Computed values

Crystal  Symmetry  Case  Theory  Computed widest gap near the Fermi level [eV]  Computed gap between filled and empty levels [eV]  lab value
P4RuSi4  P1  Sb substituting for P (SbP) (site 2 of 4), site fraction 1/16  r²SCAN  1.596  1.596  undoped P4RuSi4 (P1): optical gap 1.9 eV (at an unstated temperature, by diffuse reflectance)
CdClF2Tl  P4mm  Br substituting for Cl (BrCl), 16.7% Br substitution  GW (G0W0 from r²SCAN)  4.559  4.559  -